First-principles data

Calculations on HgLi8 (I4/mmm) with PET-OMat-S (machine-learned potential) (remark: without LO-TO splitting) yield a top optical phonon of 325 cm-1.
With PET-OMAD-S (machine-learned potential), we obtain for Zr6AgSn (Pm-3) (remark: without LO-TO splitting) a top optical phonon of 209 cm-1.
Calculations on Cu2AgSbSe4 (I-42m) with DFT-PBEsol (remark: without LO-TO splitting) yield a top optical phonon of 208 cm-1.
Calculations on Ni3SnS4 (P-43m) with GAM (remark: without LO-TO splitting) yield a top optical phonon of 338 cm-1.
Calculations on SrTlO6Br (P312) with DFT-PBEsol (remark: without LO-TO splitting) yield a top optical phonon of 633 cm-1.
Calculations on C3S8 (P-1) with rVV10 (remark: without LO-TO splitting) yield a top optical phonon of 1392 cm-1.
Calculations on BiLuMg2O6 (R3) with DFT-PBEsol (remark: without LO-TO splitting) yield a top optical phonon of 605 cm-1.
Calculations on tetragonal TiBaO3 with r²SCAN+D3(BJ)-ATM (remark: without LO-TO splitting) yield a top optical phonon of 543 cm-1. In experiments on it, the highest zone-centre phonon is 520 cm⁻¹ (tetragonal perovskite, powder, 300 K, Raman spectroscopy).
Calculations on Mn2HfSb2 (I4/mmm) with HSEsol (remark: without LO-TO splitting) yield a top optical phonon of 264 cm-1.
Calculations on CaPt3B (P4mm) with PET-OMat-S (machine-learned potential) (remark: without LO-TO splitting) yield a top optical phonon of 602 cm-1.
With PET-MAD-S 1.6 (machine-learned potential), we obtain for NaZnF3 (R3c) (remark: without LO-TO splitting) a top optical phonon of 512 cm-1.
With rVV10, we obtain for C6H10N22O4 (P-1) (remark: without LO-TO splitting) a top optical phonon of 3459 cm-1. Measurements on it find a highest zone-centre phonon of 3417 cm⁻¹ (infrared).